Simulation summary

Ag<sub>3</sub>CuTa<sub>12</sub>O<sub>32</sub> (P222) by HSE06 hybrid DFT -> calculated E<sub>gap</sub> 2.82 eV
Na<sub>24</sub>Er<sub>7</sub>LuBr<sub>48</sub> (P-1) by HSE06 hybrid DFT (remark: 4f levels left out) -> calculated E<sub>gap</sub> 5.58 eV
Ag2BeGeSe4 (I-4) by DD-RSH-CAM with spin-orbit coupling -> calculated E<sub>gap</sub> 2.02 eV
Cu<sub>16</sub>Cd<sub>7</sub>Sn<sub>8</sub>WTe<sub>16</sub>S<sub>16</sub> (Cm) by HSE06 hybrid DFT -> calculated E<sub>gap</sub> 0.38 eV
ZnNiTe3O8 (C2) by HSE06 hybrid DFT -> calculated E<sub>gap</sub> 4.34 eV
elpasolite-type (NH<sub>4</sub>)<sub>2</sub>NaInF<sub>6</sub> by HSE06 hybrid DFT -> calculated E<sub>gap</sub> 7.58 eV
rhombohedral potassium metaniobate by G0W0 with spin-orbit coupling -> calculated E<sub>gap</sub> 3.92 eV
LiTb<sub>16</sub>P<sub>15</sub> (Im-3m) by DFT (PBEsol) (remark: 4f levels left out) -> calculated E<sub>gap</sub> 0.00 eV
SrMo2O5(SeO3)2 (P-1) by HSE06 hybrid DFT -> calculated E<sub>gap</sub> 3.69 eV
Sc<sub>5</sub>Rh<sub>2</sub>In<sub>4</sub> (Pbam) by r2SCAN meta-GGA -> calculated E<sub>gap</sub> 0.00 eV
KCuO (I4/mmm) by HSE06 hybrid DFT -> calculated E<sub>gap</sub> 2.93 eV
ordered Cd<sub>0.8</sub>Zn<sub>0.2</sub>O (R3m) by HSE06 hybrid DFT -> calculated E<sub>gap</sub> 1.10 eV; vs expt.: Cd0.8Zn0.2O (alloy, Fm-3m): optical gap 2.52 eV (film, Optical gap)